Simulation summary

formula & symmetry & system & functional & remark & result & expt. \\
\hline
chalcopyrite CuGaSe$_{2}$ & I$\bar{4}$2d, #122 & -0.5% uniaxial strain along [110] & revPBE+D3(BJ) & - & ΔE vs. the undeformed cell 0.142 meV atom⁻¹; uniaxial normal stress (compression negative) -0.405 GPa & - \\
HfZr5Au2Ag & Fmm2 & +4.5% biaxial strain in the (001) plane, other dimensions held & MACE-MPA-0 (machine-learned potential) & - & ΔE vs. the undeformed cell 60.12 meV atom⁻¹; half-trace of the in-plane stress tensor (compression negative) 8.748 GPa & - \\
Na3H6TaO7 & R3 & +2.4% biaxial strain in the (0001) plane & PBE & doubtful & hole conductivity effective mass (directional harmonic mean) 5.649 m_e & - \\
SnO & Pmn2$_{1}$, #31 & -3% biaxial strain in the (010) plane & LDA & - & lowest optical-branch frequency at the BZ center (negative for an imaginary mode) 97.35 cm^-1 & - \\
PbGa & I$\bar{4}$m2, #119 & - & PBE & - & formation enthalpy 0.2 eV per atom & - \\
Au & Fm$\bar{3}$m, #225 & - & PBE & doubtful & atomic volume 18 Å^3/atom & volume = 16.96 Å³/atom (diffraction) \\
InB5N6 & P3m1 & - & MACE-MPA-0 (machine-learned potential) & - & atomic volume 7 Å^3/atom & - \\
ordered W$_{0.5}$Mo$_{0.5}$Si$_{2}$ & P2, #3 & +3% biaxial strain in the (001) plane, other dimensions held & LDA & doubtful: it includes the strain energy of another functional's geometry & ΔE vs. the undeformed cell 49.80 meV atom⁻¹ & - \\
delta-MoN & P6$_{3}$mc, #186 & +1% uniaxial strain along [0001] & PBE & - & mean density of states in a window of roughly ±0.4 eV centred on E$_{F}$ 0.419 states/eV per atom; ΔE vs. the undeformed cell 1.752 meV atom⁻¹; uniaxial normal stress (compression negative) 5.981 GPa & - \\
WMo3Se8 & Imm2 & - & PET-MAD-S 1.6+D3(BJ) (machine-learned potential) & - & atomic volume 21 Å^3/atom & - \\
ordered KTa$_{0.5}$Nb$_{0.5}$O$_{3}$ & P4/mmm, #123 & +4.5% uniaxial strain along [100] & LDA & doubtful & lowest optical-branch frequency at the BZ center (negative for an imaginary mode) -328.6 cm^-1 & - \\
Ba$_{3}$SnTi$_{2}$O$_{9}$ & P4/mmm, #123 & +1% biaxial strain in the (100) plane & rigid-ion Morse (force field) & - & atomic volume 13 Å^3/atom & - \\
BeTeO$_{4}$ & I$\bar{4}$, #82 & +5.4% shear strain between [100] and [001] & LDA & - & computed E$_{g}$ (direct) 3.056 eV & - \\
NaCl-type VH & - & - & PBEsol & - & D$_{calc}$ 5.803 g/cc; mean NN distance 1.952 Å; lattice constant a 3.903 Å; avg. NN distance at the H site (6 neighbors) 1.952 Å & VH (phase not stated): density = 5.4 g/cm³ \\
orthorhombic LaScO3 & Pnma & - & PET-OMat-S (machine-learned potential) & - & atomic volume 14 Å^3/atom & volume = 13.31 Å³/atom (diffraction) \\
B2NP & P-3m1 & - & TPSS & - & computed energy gap 0.0 eV & - \\
Ti$_{2}$CO$_{2}$ & I$\bar{4}$m2, #119 & - & MACE-MPA-0+D3(BJ) (machine-learned potential) & doubtful: it relaxed to a cell whose proportions differ from the given one's by over 8% & atomic volume 12 Å^3/atom & - \\
Hg2SSe & P3m1 & +1.2% biaxial strain in the (0001) plane & PBEsol & - & computed energy gap 0.0 eV & - \\
TaVO$_{5}$ & I4mm, #107 & - & PBEsol & - & lattice constant a 5.094 Å; unit cell dimension c 9.160 Å; D$_{calc}$ 4.358 g/cc; mean NN distance 1.799 Å; shortest Ta–neighbor distance in the first coordination shell 1.877 Å; maximum distance from Ta to its first-shell neighbors 1.924 Å & - \\
Mg$_{3}$As$_{2}$ & Pn$\bar{3}$m, #224 & - & PBEsol & - & atomic volume 23 Å^3/atom & volume = 22.70 Å³/atom (diffraction) \\
Rh & Fm-3m & - & r2SCAN+rVV10 & - & atomic volume 14 Å^3/atom & volume = 13.75 Å³/atom (diffraction) \\
cubic PbTiO$_{3}$ & Pm$\bar{3}$m, #221 & - & r2SCAN+SOC & - & VRH Poisson's ratio 0.273; polycrystalline longitudinal elastic wave velocity v$_{l}$ 6.382 km s⁻¹; v$_{t}$ (polycrystal) 3.569 km s⁻¹; elastic Debye temperature θ$_{D}$ 514.9 K & PbTiO3 (perovskite, P4mm): Poisson's ratio = 0.2 (ceramic, approximate); PbTiO3 (P4mm): Debye temperature = 337 K (polycrystal, calorimetric, specific heat) \\
Ca$_{4}$PSbO & I4mm, #107 & +1.6% biaxial strain in the (001) plane, other dimensions held & SevenNet-l3i5 (machine-learned potential) & - & ΔE vs. the undeformed cell 5.217 meV atom⁻¹; half-trace of the in-plane stress tensor (compression negative) 2.058 GPa & - \\
ordered CdSe$_{0.5}$Te$_{0.5}$ & P3m1, #156 & - & bond-order (force field) & - & relative total energy (R3m phase taken as zero) 0.24 meV atom⁻¹ & - \\
ferroelectric orthorhombic HfO$_{2}$ & - & -2.4% biaxial strain in the (001) plane & PBE & - & atomic volume 11 Å^3/atom & unstrained HfO2 (P21/c): volume = 11.53 Å³/atom (diffraction) \\
rutile SnO2 & P42/mnm & - & PBEsol & - & computed energy gap 0.2 eV & band gap = 3.6 eV (bulk) \\
HFeSe2 & Pnnm & - & r2SCAN+rVV10 & - & net magnetization 0.2 μ_B/atom & - \\
TaVC$_{2}$ & R$\bar{3}$m, #166 & - & PBE & - & mean density of states in a window of roughly ±0.2 eV centred on E$_{F}$ 0.418 states/eV per atom; mean Fermi velocity ⟨v$_{F}$⟩ 4.819 10⁵ m/s & - \\
ScIn$_{3}$O$_{6}$ & R3, #146 & +1% uniaxial strain along [11-20] & LDA & - & mean lateral strain ε$_{lat}$ -0.360 % & - \\
FeTe & Cmme, #67 & +2.4% biaxial strain in the (001) plane, other dimensions held & LDA & - & mean density of states in a window of roughly ±0.4 eV centred on E$_{F}$ 0.843 states/eV per atom; highest spin moment of any atom 1.946 μB & unstrained FeTe (P4/nmm): ordered moment = 2 μB (for Fe, approximate, slightly off-stoichiometric) \\
ordered Na$_{0.5}$Li$_{0.5}$MnO$_{2}$ & P2/m, #10 & - & MACE-MPA-0 (machine-learned potential) & without LO-TO splitting & highest optical phonon frequency at Γ 562 cm^-1 & - \\
NaBi & P4/mmm, #123 & - & PBE & - & atomic volume 29 Å^3/atom & - \\